We ran PBEsol on Nd2CoO4 (I4/mmm) (remark: doubtful) and found that its net magnetization is 1.0 μB per atom. We ran HSEsol on AsS2Sb2 (C2/m) and found that its theoretical Eg (direct) is 0.796 eV. We ran HSE06 on Zr6C2O (P42/mnm) and found that its average DOS within approximately ±0.4 eV of the Fermi level is 0.416 states/eV per atom. When Ge2NiPt (Pm) (+2.4% biaxial strain in the (100) plane, other dimensions held) is calculated with r2SCAN, the average DOS within approximately ±0.4 eV of the Fermi level is 0.313 states/eV per atom, the elastic strain energy is 17.20 meV/atom and the average of the two in-plane principal stresses (tension taken as positive) is 7.426 GPa. When C5H10N2O7P2 (P-1) (at 2 GPa) is calculated with PET-MAD-S 1.6+D3(BJ) (machine-learned potential), the volume per atom is 8 Å^3/atom. Experimentally, C5H10N2O7P2 (P-1) at ambient pressure has a volume of 9.14 Å³/atom (298 K, diffraction). We ran r2SCAN on AlN2Y (C2/m) and found that its reciprocal of the direction-averaged inverse hole effective mass is 0.421 m₀. When Bi2CdSn2 (I4/mmm) is calculated with PET-OMat-S (machine-learned potential) (remark: without LO-TO splitting), the highest phonon wavenumber at q = 0 (without LO–TO splitting) is 157 1/cm. When Al3Hf2Ru (P63/mmc) (+3.6% uniaxial strain along [11-20]) is calculated with HSE06, the theoretical VBM–CBM gap is 0.0 eV.